First-principles data

tetragonal AlAgS2 (P42/m), on the lattice of AgAlSe2
functional: MACE-MPA-0 (machine-learned potential)
lowest zone-center optical phonon frequency (negative if imaginary): 51.57 cm⁻¹

bridgmanite (MgSiO3) (Pnma)
functional: r2SCAN+D3(BJ)-ATM
lowest zone-center optical phonon frequency (negative if imaginary): 184.1 cm⁻¹
average ε_∞: 3.177
isotropically averaged refractive index n(λ → ∞): 1.782
measured: refractive index 1.738 (orthorhombic perovskite, single crystal, at 589 nm, greatest principal value); MgSiO3 (Pbca): electronic permittivity 2.76 (along a, 60 K, polarised infrared reflectance)

orthorhombic HgMg7O8 (Cmmm)
functional: DFT-PBEsol
V/N: 10.1 Å^3/atom

monoclinic Ag2PtPd5 (P2/m)
functional: PET-OMat-S (machine-learned potential)
formation energy per atom: -0.04 eV/atom